r2SCAN meta-GGA predicts that Hf2Al4C5 (hafnium aluminum carbide) in No. 166 has an atomic volume of 12 A^3/atom. r2SCAN meta-GGA predicts that Ni2BeH in I-4m2 has an atomic volume of 8 A^3/atom. r²SCAN+D4 predicts that N2IO6Br in No. 1 has an atomic volume of 18 A^3/atom. r²SCAN+rVV10 gives BeGaReO6 (beryllium gallium rhenium oxide) in No. 1 an atomic volume of 14 A^3/atom. DFT (PBE) gives Mn2SiO4 in No. 227 an atomic volume of 11 A^3/atom. In the lab, Mn2SiO4 (Pnma) shows a volume of 11.61 Å³/atom (diffraction). r²SCAN+rVV10 gives CuFeBr4 (copper iron bromide) in No. 112 an atomic volume of 28 A^3/atom. r2SCAN meta-GGA gives EuTiF6 in Fm-3m an atomic volume of 19 A^3/atom. r²SCAN+U gives KCoFeO4 in P1 an atomic volume of 14 A^3/atom.